First-principles data

r2SCAN run on Ca6Cd2As2S5 (space group R-3m), (0001) surface finished: E_surf = 0.57 J m⁻²
r2SCAN run on Cs3W2N5 (space group P-3m1) finished: shear elastic modulus = 15 GPa, Young's modulus = 41 GPa
r2SCAN run on Ta3Mo2Si2N8 (space group P63/mmc, No. 194), (0001) surface finished: E_surf = 0.05 J m⁻²
r2SCAN run on ErCu4Ag (space group F-43m, No. 216) finished: K_0 = 124 GPa
HSE06 run on Cu4ZnS3 (space group I-4m2) finished: computed E_g (direct) = 0.90 eV
r2SCAN run on Mn4GeP (space group Pnma, No. 62), (111) surface finished: E_surf = 1.42 J m⁻²
r2SCAN run on B2AsP (space group P3m1) finished: atomic volume = 12.7 Å³/atom
HSEsol run on Li3TaSe4 (space group I-43m, No. 217) finished: computed E_g (direct) = 2.01 eV, computed band-gap energy (incl. SOC) = 1.84 eV, mass per unit volume = 5.61 g/cm³, energy above the lowest-energy combination of other phases = 7 meV/atom
r2SCAN run on monoclinic Eu2Mo3O12 finished: mass per unit volume = 5.50 g/cm³, energy above the lowest-energy combination of other phases = -22 meV/atom, cohesive energy = 5.77 eV atom⁻¹
r2SCAN run on Ca2MnIr2 (space group Immm, No. 71) finished: mass per unit volume = 8.36 g/cm³, energy above the lowest-energy combination of other phases = -11 meV/atom, cohesive energy = 4.77 eV atom⁻¹, DOS at E_F = 0.86 per eV per atom
DD-r²SCANH with spin-orbit coupling run on PbPa2O6 (space group Immm, No. 71) finished: computed band gap = 3.08 eV
r2SCAN run on Mn3Ge2O10 (space group C2/m, No. 12) (remark: the magnetic order is undecided) finished: ferromagnetic stabilization energy relative to the lowest competing magnetic order = -17.1 meV per magnetic atom
HSE06 run on Be2Si2C3 (space group P42/nmc, No. 137) finished: computed E_g (direct) = 1.76 eV
r2SCAN run on Mg16Cd7SnSe8S16 (space group Pm, No. 6) finished: r2SCAN high-frequency relative permittivity = 4.64
r2SCAN run on Ag2ZnCl4 (space group Pnma, No. 62) finished: formation energy per atom = -0.95 eV atom⁻¹
r2SCAN run on Ti2MoFe (space group Fm-3m, No. 225) (remark: the magnetic order is undecided) finished: net magnetization = 0.31 μB per atom
revTPSS run on Ba2Al9 (space group Cmcm) finished: atomic volume = 22.4 Å³/atom
r2SCAN run on AlBO3 (space group P21/c) finished: formation energy per atom = -2.92 eV atom⁻¹
r2SCAN run on Ti3Co4Be7Si (space group Immm, No. 71), (013) surface, spin polarization neglected finished: E_surf = 2.59 J m⁻²
r2SCAN run on Os4ZnAl6Si (space group P2, No. 3), (110) surface (remark: may be polar) finished: E_surf = 2.17 J m⁻²
r²SCAN+rVV10 run on NaBiS2 (space group P41212, No. 92) finished: formation energy per atom = -0.88 eV atom⁻¹
r²SCAN+rVV10 run on SnSb3S3Br5 (space group P1, No. 1) finished: net magnetization = 0.00 μB per atom
r2SCAN run on alpha-Li5AlO4 finished: net magnetization = 0.00 μB per atom
HSE06 run on KCuHfSe3 (space group Pnma, No. 62) finished: computed band gap = 1.16 eV [experiment: KCuHfSe3 (P21/m): band gap = 1.3 eV (powder, diffuse reflectance)]